Simulation summary

- rock-salt AgCl (Fm-3m), -1.5% biaxial strain in the (110) plane: PET-OMAD-S (machine-learned potential) cell volume per atom 20 Å^3/atom [experiment: unstrained AgCl (Fm-3m): volume = 21.33 Å³/atom (diffraction)]
- W3MoS8 (P-6m2): rVV10 cell volume per atom 19 Å^3/atom
- tetragonal LiLaAg$_4$Ge$_4$ (P4mm): MACE-MPA-0 (machine-learned potential) cell volume per atom 21 Å^3/atom
- monoclinic AgAlB$_4$C$_4$ (P2/m), -1% strain applied along the [001] axis: DFT (PBE) cell volume per atom 10 Å^3/atom
- GeSn3O8 (C2/m): rigid-ion Morse (force field) cell volume per atom 11 Å^3/atom
- 6H-zinc(II) selenide, -1.5% strain applied along the [1-100] axis: Stillinger-Weber (force field) cell volume per atom 23 Å^3/atom [experiment: unstrained ZnSe (F-43m): volume = 22.76 Å³/atom (diffraction)]
- monoclinic molybdenum(IV) telluride, biaxially strained by +3% in the (001) plane: r²SCAN+rVV10 cell volume per atom 26 Å^3/atom [experiment: unstrained MoTe2 (P63/mmc): volume = 24.96 Å³/atom (diffraction)]
- alpha-samarium metaborate: PET-OMat-S (machine-learned potential) cell volume per atom 10 Å^3/atom [experiment: volume = 10.00 Å³/atom (diffraction)]
- rhombohedral Zr$_2$RuNb$_2$N$_5$ (R3m): WC cell volume per atom 11 Å^3/atom
- trigonal ordered Cd$_{0.5}$Zn$_{0.5}$S (P3m1), P3m1 configuration, 25% heteroatomic pairs: SevenNet-0 (machine-learned potential) cell volume per atom 23 Å^3/atom
- rhombohedral lithium bismuthate (LiBiO$_3$) (R-3c), at a pressure of 7.5 GPa: revTPSS cell volume per atom 11 Å^3/atom
- 24R-zinc(II) sulfide: Stillinger-Weber (force field) cell volume per atom 20 Å^3/atom [experiment: ZnS (P63mc): volume = 19.81 Å³/atom (diffraction)]